First-principles data

| crystal | symmetry | system | functional | result | measured |
|---|---|---|---|---|---|
| Pb₂ZnO₂Cl₂ | No. 12 | (001) surface | r²SCAN+rVV10 | ionization potential 5.88 eV | - |
| Hf₂₄Si₁₅Sb | No. 44 | - | r2SCAN | bulk modulus B 148 GPa | - |
| Mo₃Fe₃C | No. 227 | - | r2SCAN | minimum anti-site pair energy 0.93 eV | - |
| Y₂MoO₆ | No. 15 | Cr substituting for Y (Cr_Y) | the study of a defect in HSE06 (with r²SCAN's lattice and size correction) | HSE06 donor charge transition level below the conduction band minimum 1.95 eV; HSE06 energy separation between the deepest defect level and the nearest band edge 1.71 eV | - |
| Mg₃Zn₁₂SnSe₁₆ | No. 8 | NM calculation | r²SCANh | heat of formation -0.94 eV per atom | - |
| NbW3Mo2 | Imma | - | r2SCAN | heat of formation -0.06 eV per atom | - |
| YBi2O4Br | P4/mmm | (001) surface | r2SCAN | adsorption energy of intact H₂ (r²SCAN) -0.09 eV | - |
| β-Cu2V2O7 | C2/c | - | r²SCAN+U+rVV10 | bulk modulus B 84 GPa | bulk modulus 53.9 GPa (single crystal, single-crystal X-ray diffraction in helium) |
| LaY₇O₁₂ | No. 15 | - | HSE06 | static dielectric constant 13.5 | - |
| lead aluminate | No. 40 | - | r2SCAN | shear modulus of elasticity 41 GPa; Young's modulus E 105 GPa | - |
| NaGdO₂ | No. 141 | - | r²SCAN+U, at the ground state's structure | predicted Ce³⁺ 5d level position below the host CBM -0.09 eV | - |
| (XeF₂)₈(PF₅)(IF₅)₇ | No. 79 | - | r²SCAN+rVV10 | atomic volume 16.4 A^3/atom | - |
| Zr₄Co₂Cd₂In₃ | No. 10 | - | r2SCAN | heat of formation -0.32 eV per atom | - |
| Rh₂Sn | No. 62 | - | PBEsol | atomic volume 15.5 A^3/atom | volume 15.94 Å³/atom (diffraction) |
| Sc₃InS₆ | No. 146 | - | r²SCAN+rVV10 | volumetric mass density 3.45 g/cm3; energy above the convex hull of competing phases 41 meV atom⁻¹; cohesive energy Ec 5.19 eV per atom | - |
| TlY3N2 | P63/mmc | - | r2SCAN | net spin moment 0.00 μ_B/atom | - |